Task: estimate the WC result for O substituting for N in TiHfCN [R3m] (25% O).
Answer: density of states N(E) averaged over approximately E_F ± 0.4 eV 0.315 states/eV per atom

Task: estimate the DFT (r2SCAN) result for the (110) face of tantalum monophosphide [#109] (8.3 Å thick) (remark: doubtful: the gap is so narrow that the bands may be crossed or inverted).
Answer: calculated VBM–CBM gap 0.0 eV
When bulk TaP (I41md) is measured, the band gap is 0 eV (metallic, no gap).

Q: What does DFT (PBEsol) give for the (11-20) face of ordered Sc0.5Al0.5N [#156] (5.0 Å thick)?
A: The valence band maximum below the vacuum level is 4.4 eV.

Q: What does PBE+D3(BJ) give for SrZrTe6 [#38]?
A: The a-axis lattice constant is 4.278 Å, the b is 4.292 Å, the lattice constant c is 25.27 Å, the density is 6.759 g/cc, the nearest-neighbor distance averaged over all atoms is 3.061 Å and the average layer spacing d_avg is 12.64 Å.

Task: estimate the DFT (PBE) result for ordered Hf0.5Zr0.5O2 [#11].
Answer: a-axis lattice constant 5.261 Å, b 3.613 Å, lattice constant c 7.222 Å, density 8.074 g/cc, nearest-neighbor distance averaged over all atoms 2.075 Å and angle β between the conventional lattice vectors a and c 90.03 degrees

Q: What does DFT (PBEsol) give for a neutral vacant hafnium site in a sheet of hafnium(IV) telluride (supercell of 36 atoms, under hafnium-rich conditions)?
A: The ΔE_f is 4.4 eV.

Q: What does DFT (r2SCAN) give for the (010) face of In4GaAlN6 [#8] (5.1 Å thick)?
A: The specific surface energy is 1.7 J m-2.

Q: What does PET-OMAD-S (machine-learned potential) give for the (010) face of HfTi2N3 [#71] (6.5 Å thick)?
A: The specific surface energy is 1.4 J m-2.

Q: What does PW91 give for ordered PbZr0.5Ti0.5O3 [#38]?
A: The calculated maximum gap around the Fermi energy is 2.791 eV and the calculated ε(lowest unoccupied) − ε(highest occupied) is 2.791 eV.

Q: What does DFT (PBE) give for an antimony substitutional in diamond-cubic germanium (1 out of 32)?
A: The density of states N(E) averaged over approximately E_F ± 0.4 eV is 0.135 states/eV per atom.

Task: estimate the DFT (PBE) result for the (110) face of ordered In0.5Al0.5N [#122] (5.0 Å thick).
Answer: valence band maximum below the vacuum level 5.0 eV

Task: estimate the SevenNet-l3i5 (machine-learned potential) result for Cd4SnSiO8 [P2/m].
Answer: bulk modulus 147 GPa